CaFeO3 (R-3c) / r2SCAN+U / net spin moment: 0.80 μ_B/atom
potassium bromide (KBr₃) (P4/mmm) / r²SCAN / V/N: 38.7 Å^3/atom
magnesium zirconium fluoride (Mg₃Zr₂F₁₄) (C2/m) / r²SCAN / formation energy from the elements: -3.87 eV/atom
thorium osmium bromide (ThOsBr) (P3̄m1) / r2SCAN+rVV10 / formation energy from the elements: -0.99 eV/atom
BOBr (P63/m) / HSE / computed bandgap: 6.23 eV
Sb₂O₃ (Pccn) / r2SCAN+D4 / formation energy from the elements: -1.44 eV/atom [expt.: formation enthalpy = -165.4 kcal/mol (orthorhombic)]
cesium copper bromide (CsCu₂Br₃) (Cmcm) / HSE / computed bandgap: 3.07 eV [expt.: optical gap = 3.89 eV (powder, photoluminescence excitation peak at room temperature)]
TcO₃F (P2₁/c) / GGA-PBE / mass density: 3.32 g/cm^3 / formation energy ΔE_cp relative to the most competing phases: 27 meV per atom / cohesion energy: 5.00 eV/atom
GaAlB₂O₆ (C2/c) / r²SCAN / V/N: 7.8 Å^3/atom
silver copper oxide (Ag₂Cu₇O₈) (Cmm2), species: O2, start: crystal / r²SCAN / first-step gravimetric O₂ capacity: 2.0 %
Cr₂OCl₂ (Fddd) / r2SCAN+U / V/N: 18.9 Å^3/atom
intermetallic Ta₂OsAl (Fm3̄m) / r²SCAN / net spin moment: 0.00 μ_B/atom
CrZnSbTe (P3m1) / r²SCAN / V/N: 25.1 Å^3/atom
barium strontium aluminum telluride (BaSrAl₈Te₁₄) (C2) / r2SCAN+rVV10 / formation energy from the elements: -0.73 eV/atom
lithium vanadium oxide (LiV₂O₄) (Fd3̄m) / r2SCAN+U / maximum magnetic moment on an individual atom: 1.21 μB / magnetization: 0.50 T / absolute spin polarisation at the Fermi level: 100 %
iodide of Millon's base (Hg₂NI) / r²SCAN / mass density: 7.87 g/cm^3 / formation energy ΔE_cp relative to the most competing phases: 381 meV per atom / cohesion energy: 1.53 eV/atom
W₂ON₂ (R3m) / r2SCAN+rVV10 / net spin moment: 0.00 μ_B/atom
HfReBN (Cmcm) / GGA-PBE / G: 146 GPa / elastic modulus: 376 GPa
thallium neodymium telluride (TlNdTe₂) (R3̄m) / GGA-PBE / formation energy from the elements: -1.08 eV/atom
intermetallic CaMgAl (Cmcm) / r²SCAN / net spin moment: 0.00 μ_B/atom
Li2ZnO2 (Fdd2) / r2SCANh / net spin moment: 0.00 μ_B/atom
Li2CrCl4 (C2/m) / GGA-PBE / V/N: 20.5 Å^3/atom [expt.: Li2CrCl4 (C2/c): volume = 20.39 Å³/atom (diffraction)]
copper mercury oxide (CuHgO₂) (I4₁/a), double counting: following, kelvin: 600 / PBEsol+DMFT at 600 K / proportion of states on the magnetic ions at the poorer edge of the DMFT band gap, defined as 0 if the gap is absent or set by a broad band: 0.0 %
cadmium iron fluoride (CdFeF₄) (I4/mcm), start: HSE06 / G0W0 from HSE06 / HSE06+G0W0 band gap: 4.24 eV / smallest same-spin direct gap from G0W0 on top of HSE06: 4.31 eV / spin splitting of the conduction band edge (HSE06+G0W0): 0.00 eV / VBM exchange splitting ΔE_ex (G₀W₀/HSE06): 0.00 eV
gadolinium titanium silicide (GdTiSi) (P4/nmm) / GGA-PBE / bulk modulus: 83 GPa
Gd₃BO₆ (Cmc2₁) / GGA-PBE / formation energy from the elements: -3.18 eV/atom
neodymium iron nickel boride (NdFeNi₃B) (P6/mmm) / r²SCAN (remark: 4f moments left out) / maximum magnetic moment on an individual atom: 3.04 μB / magnetization: 0.00 T / absolute spin polarisation at the Fermi level: 0.0 % / magnetic energy difference ΔE = E_other − E_FM (lowest-energy other order): -72 meV per magnetic atom
metamunirite (NaVO₃) / r²SCAN / mass density: 2.95 g/cm^3 / formation energy ΔE_cp relative to the most competing phases: 10 meV per atom / cohesion energy: 5.35 eV/atom [expt.: density = 2.877 g/cm³ (β, metamunirite, synthetic, specific gravity)]
silver selenide (Ag₂Se) (Cmcm) / r2SCAN+rVV10 / mass density: 8.02 g/cm^3 / cohesion energy: 3.11 eV/atom [expt.: Ag2Se (P212121): cohesive energy = 2.91 eV per atom (heats of formation); Ag2Se (orthorhombic, P212121): density = 8.2 g/cm³]
fluorite CaF₂ / HSE / net spin moment: 0.00 μ_B/atom
rubidium lithium beryllium fluoride (RbLiBeF₄) (P6₃) / r²SCAN / net spin moment: 0.00 μ_B/atom
cesium silver indium bromide (Cs₂AgInBr₆) (P3̄m1) / HSEsol / net spin moment: 0.00 μ_B/atom